| compound | symmetry | system | observed | method | remark | result |
|---|---|---|---|---|---|---|
| spinel cadmium selenochromite | Fd-3m, No. 227 | - | - | LDA | - | C33 108 GPa; C44 34.7 GPa; C66 34.7 GPa |
| rock-salt sodium fluoride | Fm-3m, No. 225 | - | zone-centre LO phonon 422 cm⁻¹ (single crystal) | LDA | - | ω_max(Γ) with LO-TO splitting 428 1/cm; ω_LO(q → 0) 428 1/cm |
| rock-salt strontium monosulfide | Fm-3m, No. 225 | - | zone-centre TO phonon 185 cm⁻¹ | LAK | without LO-TO splitting | maximum zone-center phonon frequency (no LO-TO splitting) 190 1/cm |
| Pb3(B3O7)(NO3) | Pnma, No. 62 | - | - | PBE | - | formation energy from the elements -1.61 eV/atom |
| corrosive sublimate (HgCl2) | Pnma, No. 62 | - | formation enthalpy -224 kJ/mol (298 K) | SCAN | - | formation energy from the elements -0.76 eV/atom |
| zinc-blende HgSe | F-43m | - | a = 6.08 Å (zincblende) | rVV10 | - | cell parameter a 6.292 angstrom |
| dicalcium cuprate (Ca2CuO3) | Immm, No. 71 | - | - | r2SCAN0, Reuss's bound, as under hydrostatic pressure | - | bulk modulus B 126 GPa |
| zinc gallium oxide spinel | - | structure relaxed at the r²SCAN level | - | evGW0 | - | calculated E_g (direct) 5.53 eV |
| Cs2Ag2TiS4 | P42/mcm | on the r2SCAN+rVV10 structure | band gap 2.44 eV (optical absorption) | G0W0 and the Bethe-Salpeter equation, for the lowest exciton, which may be dark or indirect | estimated for the indirect exciton, with the direct one at 2.76 eV | calculated opt. band gap 2.35 eV |
| CsTa3O6(SeO3)2 | P-3m1, No. 164 | - | a = 5.515, c = 10.571 Å (293 K, diffraction) | SCAN | - | cell parameter a 5.536 angstrom; unit-cell parameter c 10.672 angstrom |
| sphene (calcium titanosilicate) | C2/c, No. 15 | - | - | r2SCAN+rVV10 | - | cell parameter a 6.539 angstrom; unit-cell parameter b 8.684 angstrom; unit-cell parameter c 7.007 angstrom; β angle 113.64 ° |
| huebnerite manganese tungsten oxide | - | - | bulk modulus 131 GPa (single crystal, high-pressure single-crystal diffraction of Macavei and Schulz) | revPBE, under hydrostatic pressure | - | bulk modulus B 97 GPa |
| trirutile-type magnesium ditantalate | - | - | band gap 4.28 eV (absorption edge in optical transmission) | HSE06+D3 | - | calculated E_g (direct) 4.58 eV |
| delafossite copper(I) chromite | - | - | highest zone-centre phonon 703 cm⁻¹ (3-layer polytype, powder, Raman) | PET-OMat, harmonic, on a structure that the potential relaxed and DFT didn't | without LO-TO splitting | maximum zone-center phonon frequency (no LO-TO splitting) 672 1/cm |
| rock-salt chromium(III) nitride | Fm-3m, No. 225 | - | ordered moment 2.4 μB (for Cr, in the orthorhombic phase below the Néel point, by neutron diffraction) | r2SCAN | - | spin moment at the Cr site 2.33 μB |
| Fe2GeO4 | Fd-3m | - | - | r2SCAN+rVV10 | - | formation energy from the elements -1.59 eV/atom |
| Na2Ga2GeS6 | Fdd2, No. 43 | - | - | PBE | - | formation energy from the elements -0.82 eV/atom |
| Na2ZnGe2S6 | Cc | - | - | HSE06 | it relaxed far from the starting structure | cell parameter a 7.446 angstrom; unit-cell parameter b 12.496 angstrom; unit-cell parameter c 11.704 angstrom; β angle 102.89 ° |
| LaVI5O16 | P21/c, No. 14 | - | volume 15.52 Å³/atom (293 K, diffraction) | SCAN | - | mean atomic volume 15.3 Å³/atom |
| LiCrGe2O6 pyroxene | - | - | - | r2SCAN+D4 | - | C33 179 GPa; C44 63.4 GPa; C66 72.4 GPa |
| L12 NbRh3 | - | - | volume 14.34 Å³/atom (diffraction) | SCAN | - | mean atomic volume 14.3 Å³/atom |
| sodium trihydrogen selenite (NaH3Se2O6) | P21/c, No. 14 | - | - | vdW-DF-cx | - | mean atomic volume 11.8 Å³/atom |
| K2CuNbS4 | Fddd, No. 70 | - | - | PBE0 | - | calculated energy band gap 3.79 eV |
| NaCl-type barium monoselenide | - | - | zone-centre LO phonon 156 cm⁻¹ | revPBE | - | ω_max(Γ) with LO-TO splitting 161 1/cm; ω_LO(q → 0) 161 1/cm |